Simulation summary

At the RPBE+SOC level, HfZrSe4 [P-4m2] shows a calculated lowest direct bandgap of 0.320 eV. At the PBEsol level, β-quartz silicon(IV) oxide (biaxially strained by +1.5% in the (0001) plane, cell otherwise fixed) shows a min. optical phonon freq. at Γ (imag. as negative) of 56.11 cm^-1. According to PBE+D3(BJ), TaWS2Se2 [P3m1] (-1.2% uniaxial strain along [1-100]) has a total energy per atom referenced to zero strain of 1.667 meV per atom and an applied uniaxial stress (σ > 0 for tension) of -2.197 GPa. At the rSCAN level, Ga₃Al₃P₅As [P3m1] (remark: doubtful: it includes the strain energy of another functional's geometry) shows a formation energy from the elements of -0.61 eV atom⁻¹. At the LDA level, MnSnBi [Fmmm] (biaxially strained by -1.5% in the (010) plane) shows a V/N of 20.6 Å³ per atom. At the LDA level, Fe7Sn4 [P-6m2] (remark: doubtful: it includes the strain energy of another functional's geometry) shows a formation energy from the elements of 0.16 eV atom⁻¹. According to r2SCAN, Zr2Si3C3Sn2 [P3m1] (at 4 GPa) has a cell parameter a of 3.164 Å, a unit-cell edge length c of 18.48 Å, a calculated density of 5.599 g/cc, an average nearest-neighbor distance ⟨d_NN⟩ of 2.121 Å, a min. Si–1NN distance of 1.806 Å and a d_max from Si to its first coordination shell of 1.935 Å. According to r2SCAN, Sr2Ca2As2O [Cmm2] (+1% biaxial strain in the (100) plane) has a d_max from Sr to its first coordination shell of 2.780 Å and a strain component in the direction normal to (100) of -0.558 %. At the PBEsol level, Au4AgPdSn6 [P3m1] shows a V/N of 22.0 Å³ per atom. As measured, unstrained KTaO3 (Pm-3m) has a volume of 12.69 Å³/atom (298 K, diffraction). At the MACE-MPA-0 (machine-learned potential) level, cubic perovskite potassium metatantalate (biaxially strained by +0.8% in the (111) plane) shows a V/N of 13.2 Å³ per atom. At the r2SCAN level, MgTi₂O₄ spinel [Fd-3m] (remark: doubtful) shows a bulk modulus B of 179 GPa. According to PET-OMAD-S (machine-learned potential), In3AlN4 [Cm] (-1.5% biaxial strain in the (001) plane) has a V/N of 13.9 Å³ per atom. According to mBJ, GaAl7N8 [P3m1] (-2.25% biaxial strain in the (0001) plane) has a harmonic mean of the directional hole effective masses of 0.827 m_e. At the r2SCAN level, ZrHfSi₂ [P2₁/m] shows a density of states N(E) averaged over approximately E_F ± 0.2 eV of 0.220 states/eV per atom. According to PBEsol, a two-dimensional (2D) nanosheet of CuTe₂Cl has an E_vac − E_VBM of 5.06 eV. According to HSE06@PBE, K₅LiF₆ [P-3m1] has a calculated lowest direct bandgap of 8.034 eV.